r2SCAN, of the electrons alone run on rhombohedral LiAgSn2Te3 in #160 finished: index of refraction (n) = 4.540, Δn = 0.681
DFT (r2SCAN) run on cubic PdAsS in #198 finished: solar absorptance αs (flat surface) = 50 %, T_vis (daylight, 200 nm thick film) = 0.0 %
a learned potential, at 300 K with vibrations, on a structure that the potential relaxed and DFT didn't run on Cr8Al3B6 in Cmmm finished: V(300 K) from an ML potential including phonons = 10.06 Å³ per atom
hybrid DFT (HSE06) run on monoclinic CsAsOF4 in #14 finished: calculated band gap = 6.46 eV
DFT (r2SCAN) run on orthorhombic LiMg2TcN4 in #36 finished: calculated Kane parameter Ep for the transition across the lowest direct bandgap = 0.21 eV
r2SCAN, for the best-conducting or the mean polarisation run on Sr2Re2O3N3 in R-3m finished: energy of the lowest-lying plasmon mode for the most conducting or the mean polarization = 2.67 eV
DFT (r2SCAN) run on Li2Pt2ZnGe2 in Pmm2 finished: formation energy from the elements = -0.55 eV per atom
r2SCAN+rVV10 run on trigonal Sr4C13P2 in #147 finished: cell volume per atom = 15.3 Å³ per atom
DFT (LDA) run on rhombohedral KEuS2 in #166 finished: absorption length at 30.4 nm (TDDFT) = 37.4 nm, absorption length at 58.4 nm (TDDFT) = 17.2 nm, 30.4 nm reflectivity calculated with time-dependent DFT = 0.66 %, 58.4 nm reflectivity calculated with time-dependent DFT = 2.3 %, ratio of the absorption depth at 30.4 nm to that at 58.4 nm = 2.2
DFT-PBEsol run on LiSn2 in P4/mmm finished: mass density = 6.03 g/cm3, density of states at the Fermi energy = 0.39 per eV per atom
DFT (r2SCAN) run on orthorhombic SrLa2Ti3O10 in #63 finished: cell volume per atom = 12.9 Å³ per atom
DFT (r2SCAN) run on tetragonal BaPt3Ge in #99 finished: cell volume per atom = 20.4 Å³ per atom
hybrid DFT (HSE06) run on wurtzite GeSi in P63mc finished: calculated band gap = 0.96 eV; vs lab value: Si0.5Ge0.5 (alloy, amorphous): optical gap 1.43 eV (film, hydrogenated a-Si,Ge:H, about 50 at.% Ge, magnetron sputtered, Tauc plot)
r2SCAN, for the best-conducting or the mean polarisation run on trigonal GeNbS4 in #164 finished: photon energy for an interband contribution of 1 to the imaginary permittivity (light polarized along the best-conducting direction or polarization-averaged) = 0.57 eV
r2SCAN+rVV10 run on triclinic K2SnH2S3 in #1 finished: mass density = 2.61 g/cm3, ΔE vs. competing phases = 52 meV per atom, E_coh = 3.18 eV per atom
DFT (r2SCAN) run on orthorhombic CsH in #63 finished: r2SCAN high-frequency relative permittivity = 3.24
DFT-PBEsol run on cubic RhSi in #221 finished: cell volume per atom = 12.8 Å³ per atom; vs lab value: RhSi (P21/c): volume 13.04 Å³/atom (diffraction)
phonons alone in PBEsol, at 300 K run on rhombohedral RhPt3Al3Si in #146 finished: electron mean free path at 300 K = 18.1 nm
DFT (r2SCAN) run on Sn2AsS in R-3m finished: formation energy from the elements = -0.18 eV per atom
DFT (r2SCAN) run on rhombohedral Zn2SiO4 in #148 finished: magnetization M = 0.00 μB/atom
r2SCAN+rVV10 run on rhombohedral Li4Ag2PbSi in #166 finished: transport spin polarization (negative if minority spins dominate) = 0.0 %, rms electron velocity at the Fermi level = 9.31 10⁵ m/s, ωp,min over all directions = 2.34 eV, ρ0λ = 23.3 10⁻¹⁶ Ω m², ρ × λ (best axis) = 17.2 10⁻¹⁶ Ω m², ρλ along the worst axis = 81.6 10⁻¹⁶ Ω m²
HSE06 with spin-orbit coupling run on Ca2CdAs2 in Cmc21 finished: spin splitting at the bottom of the conduction band with the HSE06 hybrid functional = 0.000 meV, HSE06 band gap including spin-orbit coupling = 1.49 eV, fraction of the valence-band-edge spin texture along a single axis (HSE06) = 83 %, HSE06 spin splitting at the valence band maximum = 1 meV, ΔSO (HSE06+SOC) = 0.277 eV, Rashba parameter at the conduction band minimum (HSE06) = 0.01 eV Å; vs lab value: band gap 1.0 eV (UV/vis absorption)
hybrid DFT (HSE06) run on rhombohedral Ba7SrTi8O24 in #160 finished: calculated band gap = 3.77 eV
DFT (r2SCAN) run on cubic BeGa2O4 in #227 finished: cell volume per atom = 9.0 Å³ per atom
r2SCAN+rVV10 run on orthorhombic YBH in #63 finished: magnetization M = 0.00 μB/atom
DFT (r2SCAN) run on rhombohedral KCu4As2 in #166 finished: mass density = 5.90 g/cm3, ΔE vs. competing phases = -15 meV per atom, E_coh = 3.39 eV per atom, density of states at the Fermi energy = 0.28 per eV per atom
PBEsol, quasi-harmonic to first order run on tetragonal Dy2Tl5In in #139 finished: αL (directional mean, 300 K, PBEsol) = 20.1 ppm/°C, GGA-PBEsol mean Grüneisen coefficient at 300 K = 2.11, PBEsol thermal pressure coefficient at 300 K = 3.48 MPa/K
r2SCAN+rVV10 run on orthorhombic Ca2MgP2 in #36 finished: formation energy from the elements = -1.25 eV per atom
hybrid DFT (HSE06) run on wurtzite-derived ZnSiN2 finished: calculated smallest direct gap = 5.17 eV
r2SCAN+rVV10 run on hexagonal Hg2InNbS2 in #187 finished: calculated band gap = 0.00 eV
PBE0 run on t-LaNbO4 finished: calculated smallest direct gap = 6.67 eV, mass density = 5.81 g/cm3; vs lab value: LaNbO4 (monoclinic fergusonite, C2/c): band gap 4.35 eV (powder, UV-vis diffuse reflectance); LaNbO4 (monoclinic, C2/c): density 5.906 g/cm³ (powder, X-ray density, XRD unit cell)
DFT (r2SCAN) run on MgNiF4 in Cmmm finished: magnetization M = 0.00 μB/atom